{"compound": "MnZnCd2In3", "space_group": "C2/m", "method": "DFT (PBEsol)", "volume [Å³ per atom]": 21}
{"compound": "Ag8 Ni1", "space_group": "I4/mmm, No. 139", "method": "HSE12", "volume [Å³ per atom]": 17}
{"compound": "C2 Cl6 Zn1", "space_group": "P2_1/c, No. 14", "system": "under an applied pressure of 2 GPa", "method": "rVV10", "volume [Å³ per atom]": 21}
{"compound": "Ni3AgSb2Bi", "space_group": "Cm", "system": "-1.5% uniaxial strain along [001]", "method": "DFT (PBEsol)", "volume [Å³ per atom]": 18}
{"compound": "Cu2 Se2 Si1 Te1", "space_group": "Imm2, No. 44", "method": "DFT (PBEsol)", "volume [Å³ per atom]": 22}
{"compound": "Ta2NbRu3", "space_group": "P4/mmm", "system": "at 5 GPa", "method": "DFT (PBEsol)", "volume [Å³ per atom]": 15}
{"compound": "Al2 Ta2 Ti1 W3", "space_group": "Pm, No. 6", "method": "DFT (r2SCAN)", "volume [Å³ per atom]": 16}
{"compound": "Cd4 S1 Se2 Te1", "space_group": "Pmm2, No. 25", "system": "under an applied pressure of 2 GPa", "method": "SevenNet-l3i5 (machine-learned potential)", "volume [Å³ per atom]": 29}
{"compound": "Bi2 Ge3 Te6", "space_group": "R3m, No. 160", "method": "rVV10", "volume [Å³ per atom]": 32, "experiment": "volume = 28.37 Å³/atom (diffraction)"}
{"compound": "Cd1 Ru4 Y6 Zn1", "space_group": "P4/mmm, No. 123", "method": "DFT (r2SCAN)", "volume [Å³ per atom]": 21}
{"compound": "Al5 Ru6 Sn1", "space_group": "Cmmm, No. 65", "method": "PET-MAD-S 1.6 (machine-learned potential)", "volume [Å³ per atom]": 14}
{"compound": "Al4 Se2 Si1 Sn1", "space_group": "I-4, No. 82", "method": "hybrid DFT (HSE06)", "volume [Å³ per atom]": 25}
{"compound": "ErLi2Au3", "space_group": "P4/mmm", "method": "DFT (PBEsol)", "remark": "not the ground state", "volume [Å³ per atom]": 17}
{"compound": "C2 N4 O4 S3", "space_group": "C2/c, No. 15", "method": "r2SCAN+D3(BJ)", "volume [Å³ per atom]": 15, "experiment": "volume = 15.61 Å³/atom (293 K, diffraction)"}
{"compound": "Ga3 S1 Sb1 Te5", "space_group": "R3m, No. 160", "method": "r2SCAN+D3(BJ)", "volume [Å³ per atom]": 27}
{"compound": "Al5 Ni1 Ti1 W1", "space_group": "P2, No. 3", "system": "uniaxial [010] strain of -1.5%", "method": "DFT (PBEsol)", "volume [Å³ per atom]": 14}
{"compound": "Ge1 Li1 N1 O1", "space_group": "Pmmn, No. 59", "method": "MACE-MPA-0 (machine-learned potential)", "volume [Å³ per atom]": 9}
{"compound": "Nb1 O8 Ru3", "space_group": "C2/m, No. 12", "system": "under an applied pressure of 5 GPa", "method": "DFT (PBEsol)", "volume [Å³ per atom]": 10}
{"compound": "Mg3 Mo1 N3", "space_group": "Cmcm, No. 63", "method": "PET-OMAD-S (machine-learned potential)", "volume [Å³ per atom]": 12}
{"compound": "O9 Ta3 Y1", "space_group": "Pnma, No. 62", "method": "DFT (r2SCAN)", "volume [Å³ per atom]": 12}
{"compound": "F6 Li1 Pt1 Rb1", "space_group": "P-31c, No. 163", "method": "PET-MAD-S 1.6 (machine-learned potential)", "volume [Å³ per atom]": 16}
{"compound": "Rh2 Sc1 Te2 Yb1", "space_group": "P-4m2, No. 115", "system": "-1% isotropic strain within the (001) plane", "method": "DFT (r2SCAN)", "volume [Å³ per atom]": 21}
{"compound": "N", "space_group": "Immm, No. 71", "system": "under an applied pressure of 1.5 GPa", "method": "MACE-MPA-0+D3(BJ) (machine-learned potential)", "remark": "doubtful: it relaxed to a cell whose proportions differ from the given one's by over 8%", "volume [Å³ per atom]": 19}
{"compound": "Ge5 Se3 Sn2 Te4", "space_group": "Cm, No. 8", "system": "+3% isotropic strain within the (100) plane", "method": "SevenNet-l3i5 (machine-learned potential)", "volume [Å³ per atom]": 29}